{"compound": "layered hexagonal ScN", "measured": "ScN (Fm-3m): band gap 0.9 eV", "method": "GGA-PBEsol", "calculated Eg [eV]": 0.4}
{"compound": "zinc-blende InP", "space_group": "F-43m", "system": "-0.5% uniaxial strain along [110]", "measured": "unstrained InP (F-43m): volume 25.03 Å³/atom (diffraction)", "method": "GGA-PBEsol", "volume [Å^3/atom]": 25}
{"compound": "Al₄TeSe₂S", "space_group": "No. 156", "method": "vdW-DF-cx", "harmonic mean of the directional hole effective masses [m_e]": 0.314}
{"compound": "NbS₂", "system": "two-dimensional crystal", "method": "GGA-PBEsol", "average nearest-neighbor distance [Å]": 2.461, "geometric thickness (center to center of the outermost atoms) [Å]": 3.114, "cell parameter a [Å]": 3.300, "average of the 3 shortest interatomic distances from the S site [Å]": 2.461}
{"compound": "NbHf2MoC4", "space_group": "Cmm2", "system": "on the lattice of NbW2MoC4", "method": "GGA-PBE", "DOS within ~0.2 eV of EF [states/eV per atom]": 0.627}
{"compound": "CoCuGeSi", "space_group": "Pm", "method": "GGA-PBE", "remark": "doubtful: it includes the strain energy of another functional's geometry", "formation energy from the elements [eV atom⁻¹]": -0.1}
{"compound": "Co", "space_group": "No. 229", "measured": "Co (Im-3m): ordered moment 1.7 μB (film, for Co)", "method": "GGA-PBEsol", "DOS within ~0.2 eV of EF [states/eV per atom]": 1.494, "⟨vF⟩ [10⁵ m/s]": 3.208, "degree of spin polarisation around EF [%]": -79.98, "maximum local spin moment [Bohr magnetons]": 1.788}
{"compound": "MgCdZn₂O₄", "space_group": "No. 38", "system": "-1% axial strain in the [100] direction", "method": "GGA-PBE", "volume [Å^3/atom]": 14}
{"compound": "TiBiO3", "space_group": "Pm-3m", "method": "GGA-PBE", "single-crystal elastic constant C12 [GPa]": 128.1, "single-crystal elastic constant C44 [GPa]": 31.11, "polycrystalline Poisson's ratio ν (Hill average)": 0.385, "aggregate compressional wave velocity VP [km s⁻¹]": 5.382, "S-wave velocity of the polycrystalline material [km s⁻¹]": 2.328, "Debye temperature from elastic constants [K]": 337.3}
{"compound": "β-quartz SiO₂", "measured": "volume 13.23 Å³/atom (diffraction)", "method": "PBE+D3(BJ)", "volume [Å^3/atom]": 14}
{"compound": "Bi₂Ga₂Al₂Se₉", "space_group": "No. 55", "method": "MACE-MPA-0 (machine-learned potential)", "bulk modulus B [GPa]": 26}
{"compound": "tetragonal SrHfO₃", "measured": "SrHfO3 (cubic perovskite, Pm-3m): band gap 6.1 eV", "method": "PBE0@PBE", "calculated Eg [eV]": 6.6}
{"compound": "TiNiSi2", "space_group": "P4/mmm", "method": "GGA-PBEsol", "formation energy from the elements [eV atom⁻¹]": -0.6}
{"compound": "2H-WSe₂", "space_group": "No. 194", "method": "DFT-LDA", "frequency of the lowest Γ-point optical mode (negative values denote imaginary frequencies) [1/cm]": 25.67}
{"compound": "MgO", "space_group": "No. 136", "system": "cell parameters taken from ZnO", "measured": "MgO (phase not stated): Poisson's ratio 0.18 (zero pressure)", "method": "DFT-LDA", "single-crystal elastic constant C33 [GPa]": 227.3, "single-crystal elastic constant C44 [GPa]": 43.51, "polycrystalline Poisson's ratio ν (Hill average)": 0.367}
{"compound": "Ca₂CuGe", "space_group": "No. 38", "method": "GGA-PBEsol", "volume [Å^3/atom]": 24}